Computed values

VHfO4 (C2/m, No. 12), +2.4% (001) biaxial strain | MS2 | maximum local spin moment: 1.005 μ_B
GaIn3PdSr (Cm, No. 8), [010] axis strained uniaxially by -0.5% | optB88-vdW | density of states within about 0.4 eV of the Fermi energy: 0.402 states/eV per atom
PdMn3Ti4 (P4/mmm, No. 123) | SevenNet-l3i5 (machine-learned potential) | modulus of rigidity (Hill average): 44.36 GPa | Hill Young's modulus EH: 120.8 GPa | elastic modulus C11: 205.4 GPa | elastic modulus C12: 127.0 GPa | elastic modulus C13: 108.5 GPa | elastic modulus C33: 214.0 GPa
LiTaO2 (P3m1), P3m1 order with 38% unlike pairs | MACE-MPA-0 (machine-learned potential) | V/N: 10.1 Å³ per atom
Sc3HfCo4 (Pmmm) | PBEsol | formation energy from the elements: -0.40 eV/atom
TaCl3Br (C2/m) | optB88-vdW (remark: doubtful: it includes the strain energy of another functional's geometry) | formation energy from the elements: -1.48 eV/atom
CoRu3NbTa3 (Amm2, No. 38) | PET-OMat-S (machine-learned potential) | V/N: 15.7 Å³ per atom
CrPt6Sn (P4/mmm) | PBEsol | formation energy from the elements: -0.29 eV/atom
C6H4BBrO2 (C2/c, No. 15) | HSE06+D3 | calculated direct band gap: 4.837 eV
InAgLi2 (F-43m, No. 216) | vdW-DF-cx | V/N: 17.7 Å³ per atom; vs observed: volume = 17.74 Å³/atom (diffraction)
GePb8C3 (P3m1) | LDA | density of states within about 0.4 eV of the Fermi energy: 0.428 states/eV per atom
wurtzite ZnSe (P63mc), +3% uniaxial strain along [11-20] | LDA | directionally averaged hole effective mass (harmonic mean): 0.246 m₀ | strain energy: 4.915 meV per atom | σ (uniaxial, tension positive): 2.379 GPa; vs observed: unstrained ZnSe (zincblende, F-43m): hole mass = 0.6 m_e (300 K)
ordered VTiS2.5Se1.5 (Pm, No. 6) | rev-vdW-DF2 | ρ: 4.376 g/cc | average nearest-neighbor distance: 2.403 angstrom | unit cell dimension a: 5.772 angstrom | b-axis length: 3.325 angstrom | lattice parameter c: 11.76 angstrom | lattice angle β of the conventional cell: 90.37 °
B5NAs2Sb2 (R3m, No. 160) | HSE06 | formation energy from the elements: 0.40 eV/atom
SnCoIrMn (F-43m, No. 216) | PET-OMat-S (machine-learned potential) | formation energy from the elements: -0.16 eV/atom
SnSi4C5 (Cm) | GFN1-xTB (tight binding) | electron effective mass m*: 0.43 m₀
NiAg2Ir (I4/mmm, No. 139) | vdW-DF-C09 | density of states within about 0.2 eV of the Fermi energy: 1.565 states/eV per atom | mean magnitude of the group velocity on the Fermi surface: 2.121 10⁵ m/s | spin polarization P close to the Fermi level: -57.40 % | maximum local spin moment: 0.558 μ_B
PtRbCsH4 (I-4m2, No. 119), [100] axis strained uniaxially by -1% | optB88-vdW | V/N: 22.0 Å³ per atom
ordered Zr0.8Ti0.2N (R-3m, No. 166) | r2SCAN | V/N: 11.6 Å³ per atom
V2BiInO8 (I-4, No. 82) | r2SCAN | electron effective mass m*: 1.38 m₀
HfAl2F8 (C2/m), +2% biaxial strain in the (010) plane | HSE06 | calculated bandgap energy: 3.99 eV
ordered In0.75Al0.25P (R-3m, No. 166) | r2SCAN | unit cell dimension a: 3.808 angstrom | lattice parameter c: 37.39 angstrom | ρ: 5.256 g/cc | average nearest-neighbor distance: 2.668 angstrom
Pt3PdNb6Ta6 (R3, No. 146) | PBEsol | formation energy from the elements: -0.36 eV/atom
Au2Cs3I (C2/m, No. 12), ordered variant in C2/m | r2SCAN | formation energy from the elements: -0.83 eV/atom